Computed values

| Compound | Space group | System | Functional | Remark | Result | measured |
|---|---|---|---|---|---|---|
| Ti2MgO4 | Fd-3m, #227 | [111] axis strained uniaxially by +1.2% | PBEsol | - | cell volume per atom 10.7 Å^3/atom | - |
| ScLiIn2 | P4/mmm | - | MACE-MPA-0 (machine-learned potential) | doubtful: it relaxed to a cell whose proportions differ from the given one's by over 8% | heat of formation -0.39 eV/atom | - |
| PtNb5 | C2/m, #12 | - | PET-OMat-S (machine-learned potential) | - | heat of formation -0.23 eV/atom | - |
| C18H16O4S2 | P21/c, #14 | P = 2 GPa | HSE06+D3 | - | calculated Eg^dir 3.468 eV; directionally averaged hole effective mass (harmonic mean) 2.653 mₑ | - |
| MnCu2 | Cmcm | - | r²SCAN | - | mass per unit volume 8.017 g cm⁻³; nearest-neighbor distance averaged over all atoms 2.529 angstrom; length of lattice vector b 4.332 angstrom; c lattice constant 4.312 angstrom | - |
| KH | Fm-3m, #225 | - | PBEsol | - | Poisson's ratio νH in the Hill approximation 0.198; longitudinal wave velocity of the polycrystalline aggregate 4.418 km s⁻¹; shear sound speed (polycrystalline) 2.712 km s⁻¹; Debye temperature from elastic constants 318.0 K | - |
| Al4Cu3Pt | Im-3m, #229 | - | LAK | - | N(E) within ~0.2 eV of EF 0.186 states/eV per atom | - |
| Ir3Fe | Pm-3m, #221 | - | r²SCAN | not the ground state; doubtful | compression modulus 360 GPa | - |
| ordered PbSe0.75Te0.25 | P4mm, #99 | - | MACE-MPA-0 (machine-learned potential) | doubtful: it includes the strain energy of another functional's geometry | heat of formation -0.52 eV/atom | - |
| SnCaC2O6 | R-3, #148 | ε_biax = -1.5% in the (0001) plane | SevenNet-l3i5 (machine-learned potential) | - | energy relative to the unstrained structure 1.845 meV atom⁻¹; average in-plane stress (tensile positive) -1.440 GPa | - |
| Ru2P2SeS | P-1, #2 | P-1 ordering, 57% unlike pairs | LDA | doubtful: it includes the strain energy of another functional's geometry | configurational energy relative to the ordered P-1 structure containing 36% unlike pairs 5.381 meV atom⁻¹ | - |
| Ge6SnSe8 | R-3, #148 | - | vdW-DF | doubtful: it includes the strain energy of another functional's geometry | heat of formation -0.16 eV/atom | - |
| Zn3Pd2Ce | P6/mmm, #191 | - | LDA | - | magnetic moment 0.14 Bohr magnetons per atom | - |
| PtPd4Mn | C2/m, #12 | +3% equibiaxial strain in (001), other strain components zero | r²SCAN | - | N(E) within ~0.4 eV of EF 1.024 states/eV per atom; max. atomic spin moment ms 4.207 Bohr magnetons | - |
| Mn4CrNb5 | P4/mmm, #123 | - | PET-OMat-S (machine-learned potential) | - | polycrystalline shear modulus in the Voigt-Reuss-Hill approximation 80.58 GPa; Young's modulus (Voigt–Reuss–Hill average) 213.7 GPa; elastic modulus C11 371.6 GPa; elastic modulus C12 122.5 GPa; elastic modulus C13 121.3 GPa; elastic modulus C33 369.9 GPa | - |
| PbY3C | Pm-3m, #221 | ε_biax = -0.8% in the (110) plane | PET-MAD-S 1.6 (machine-learned potential) | - | energy relative to the unstrained structure 1.713 meV atom⁻¹; average in-plane stress (tensile positive) -1.449 GPa | - |
| GeBi2Se2Te2 | R-3m | at 6 GPa | r2SCAN+rVV10 | doubtful | N(E) within ~0.2 eV of EF 0.378 states/eV per atom | - |
| tetragonal WBaO4 | - | ε_biax = +2% in the (100) plane | r²SCAN | - | calculated VBM–CBM gap 5.11 eV | - |
| AuMgF5 | P-1, #2 | - | r²SCAN | - | min. optical phonon freq. at Γ (imag. as negative) 130.8 1/cm | - |
| ZrHf4STe9 | Cm, #8 | - | OFR2 | - | N(E) within ~0.4 eV of EF 0.234 states/eV per atom | - |
| ZnFe2RuC | P4/mmm, #123 | - | PBEsol+SOC | - | N(E) within ~0.2 eV of EF 0.668 states/eV per atom; max. atomic spin moment ms 1.877 Bohr magnetons; maximum absolute site-resolved orbital moment m_orb 0.060 Bohr magnetons | - |
| Ti3RuRh2 | P4/mmm | - | r²SCAN | - | heat of formation -0.81 eV/atom | - |
| NiPdScZn | F-43m, #216 | - | PBEsol | - | mass per unit volume 7.933 g cm⁻³; nearest-neighbor distance averaged over all atoms 2.655 angstrom; unit-cell parameter a 6.133 angstrom; ⟨dNN⟩ (Zn site, 8-fold coordination) 2.655 angstrom | - |
| C3Cl3N3 | C2/c | at 4 GPa | HSE06+D3 | - | cell volume per atom 14.5 Å^3/atom | C3Cl3N3 (Pmmn) at ambient pressure: volume 21.63 Å³/atom (diffraction) |